First-principles data

GGA-PBEsol run on tetragonal Mn2Pd3Ag3 (space group I4mm, #107) finished: net magnetic moment μ = 1.10 μ_B/atom
GGA-PBE run on trigonal MnFe2Ni9 (space group P-3m1, #164), +4.5% equibiaxial strain in (0001), other strain components zero finished: net magnetic moment μ = 1.26 μ_B/atom
GGA-PBE run on tetragonal Pb2ZrRuO6 (space group P4mm, #99) finished: net magnetic moment μ = 0.19 μ_B/atom
GGA-PBE run on trigonal YVZr2 (space group P3m1, #156) finished: net magnetic moment μ = 0.40 μ_B/atom
GGA-PBE run on rhombohedral CdVN2 (space group R-3m, #166) finished: net magnetic moment μ = 0.25 μ_B/atom
GGA-PBE run on quaternary Heusler RuFeCoSi finished: net magnetic moment μ = 1.17 μ_B/atom [lab value: saturation moment per atom 1.2 μB (5 K, isothermal magnetisation)]
GGA-PBE run on NiAs-type manganese monoselenide, +2% equibiaxial strain in (0001), other strain components zero finished: net magnetic moment μ = 0.00 μ_B/atom
DFT-LDA run on schafarzikite-type NiSb2O4 (remark: not the ground state) finished: net magnetic moment μ = 0.29 μ_B/atom
PW91 run on Ge2MoCrTe6, ultrathin sheet, in-plane uniaxial ε = +2%, ⊥ shortest lattice translation finished: net magnetic moment μ = 0.60 μ_B/atom
r2SCAN meta-GGA run on monoclinic Li5MnCo4O10 (space group C2/m, #12) finished: net magnetic moment μ = 0.20 μ_B/atom
DFT-LDA run on orthorhombic manganese metatitanate (space group Imma, #74) (remark: not the ground state) finished: net magnetic moment μ = 1.00 μ_B/atom
GGA-PBE run on orthorhombic FeCoB2 (space group Amm2, #38) finished: net magnetic moment μ = 0.20 μ_B/atom
LDA (VWN) run on tetragonal Fe3Pd2 (space group I4/mmm, #139) finished: net magnetic moment μ = 1.80 μ_B/atom
r2SCAN meta-GGA run on tetragonal KNa2CrO3 (space group P42/mnm, #136) finished: net magnetic moment μ = 0.00 μ_B/atom
PBE+U run on double perovskite barium nickel tungstate, sheared by +6.75% between the [110] and [001] axes finished: net magnetic moment μ = 0.20 μ_B/atom
GGA-PBE run on monoclinic CrBiMoSb3 (space group Pm, #6), +2.4% axial strain in the [100] direction finished: net magnetic moment μ = 0.60 μ_B/atom
DFT-LDA run on rhombohedral CoBi2GeO6 (space group R3, #146), (0001) biaxial strain, ε = -0.75% finished: net magnetic moment μ = 0.30 μ_B/atom
GGA-PBE run on tetragonal CaCo2P2 (space group I4/mmm, #139), constrained to the LaCo2P2 lattice finished: net magnetic moment μ = 0.16 μ_B/atom
GGA-PBEsol run on orthorhombic MnFePtPd (space group Pmmm, #47), constrained to the MnFePtNi lattice finished: net magnetic moment μ = 1.73 μ_B/atom
GGA-PBE run on cubic RuIr (space group Pm-3m, #221) (remark: doubtful) finished: net magnetic moment μ = 0.58 μ_B/atom
r2SCAN meta-GGA run on orthorhombic KCo3F10 (space group Pma2, #28) finished: net magnetic moment μ = 0.00 μ_B/atom
GGA-PBE run on monoclinic CrFeSb8 (space group C2/c, #15) finished: net magnetic moment μ = 0.35 μ_B/atom
GGA-PBE run on hexagonal ordered Co2In1.5Al3.5 (space group P63/mmc, #194) finished: net magnetic moment μ = 0.00 μ_B/atom
GGA-PBE run on tetragonal Sr2RuSnO6 (space group P4/mbm, #127) finished: net magnetic moment μ = 0.20 μ_B/atom
r2SCAN meta-GGA run on KAgCrF6 (space group Imma) finished: net magnetic moment μ = 0.22 μ_B/atom
r2SCAN meta-GGA run on YLu2Fe3O9 (space group Cmc21) finished: net magnetic moment μ = 0.00 μ_B/atom
DFT-LDA run on hexagonal SbVSe4 (space group P-6m2, #187), ferromagnetic (0001) planes stacked antiferromagnetically finished: net magnetic moment μ = 0.00 μ_B/atom
GGA-PBE run on orthorhombic VNbO2Se2 (space group Cmmm, #65) finished: net magnetic moment μ = 0.00 μ_B/atom
TPSS run on orthorhombic MnFePt2Ni4 (space group Pmm2, #25) finished: net magnetic moment μ = 1.26 μ_B/atom
AM05 run on tetragonal K2MgCrF6 (space group I4/mmm, #139), at a pressure of 5 GPa finished: net magnetic moment μ = 0.40 μ_B/atom
GGA-PBEsol run on tetragonal Fe4Co5Ni (space group P4/mmm, #123), +3% axial strain in the [100] direction finished: net magnetic moment μ = 1.95 μ_B/atom
GGA-PBE run on Mn3CdZn2 (space group Cmmm) finished: net magnetic moment μ = 1.51 μ_B/atom